{"compound": "Pd2GaAlOs4As4Te6", "space_group": "#2", "method": "r2SCAN+rVV10", "V/N [Å³ per atom]": 20.2}
{"compound": "Cr3O5", "space_group": "#63", "method": "r2SCAN", "V/N [Å³ per atom]": 10.7}
{"compound": "VNi14Si", "space_group": "#123", "method": "r2SCAN", "V/N [Å³ per atom]": 10.6}
{"compound": "HfTa2C3", "space_group": "#164", "method": "r2SCAN", "V/N [Å³ per atom]": 11.5}
{"compound": "La2ZnO4", "space_group": "#64", "method": "r2SCAN", "V/N [Å³ per atom]": 14.1}
{"compound": "Pb2AlPaO6", "space_group": "#146", "method": "r2SCAN", "V/N [Å³ per atom]": 13.6}
{"compound": "Ba2TeSe5", "space_group": "#35", "method": "r2SCAN", "V/N [Å³ per atom]": 29.8}
{"compound": "Y2GaRhW2O12", "space_group": "#4", "method": "r2SCAN", "V/N [Å³ per atom]": 11.6}
{"compound": "W2MoTe6", "space_group": "#8", "method": "r2SCAN+rVV10", "V/N [Å³ per atom]": 25.9}
{"compound": "Ni2RuRe3O11F", "space_group": "P-1", "method": "r2SCAN", "V/N [Å³ per atom]": 10.4}
{"compound": "Hf2Zr2TiC3N2", "space_group": "#8", "method": "r2SCAN", "V/N [Å³ per atom]": 12.0}
{"compound": "Sn2Ge2ClF7", "space_group": "C2", "method": "r2SCAN+rVV10", "V/N [Å³ per atom]": 17.7}
{"compound": "La9C56", "space_group": "#12", "method": "r2SCAN+rVV10", "V/N [Å³ per atom]": 11.4}
{"compound": "CuBe3AlO5", "space_group": "#186", "method": "r2SCAN+U", "V/N [Å³ per atom]": 8.0}
{"compound": "Zr3TaN2", "space_group": "#63", "method": "r2SCAN", "V/N [Å³ per atom]": 15.3}
{"compound": "ScHf6TaGe16", "space_group": "#5", "method": "r2SCAN", "V/N [Å³ per atom]": 17.6}
{"compound": "Na23Nb8O32", "space_group": "#8", "method": "r2SCAN", "V/N [Å³ per atom]": 12.4}
{"compound": "UW7Sb16O48", "space_group": "#1", "method": "r2SCANh", "V/N [Å³ per atom]": 14.4}
{"compound": "CsPtGa2", "space_group": "#166", "method": "r2SCAN+rVV10", "V/N [Å³ per atom]": 27.0}
{"compound": "CaYAlO4", "space_group": "Pnma", "method": "r2SCAN", "V/N [Å³ per atom]": 13.7}
{"compound": "La4Ti3O12", "space_group": "#14", "measured": "La4Ti3O12 (R-3): volume 12.33 Å³/atom (diffraction)", "method": "r2SCANh", "V/N [Å³ per atom]": 13.1}
{"compound": "Y4Zr5W2C8", "space_group": "#10", "method": "r2SCAN", "V/N [Å³ per atom]": 16.1}
{"compound": "Hf3Ta3Sn2C4", "space_group": "#164", "method": "r2SCAN", "V/N [Å³ per atom]": 14.8}
{"compound": "Na4Cu6Cd2As4S13", "space_group": "#121", "method": "HSE06", "V/N [Å³ per atom]": 23.0}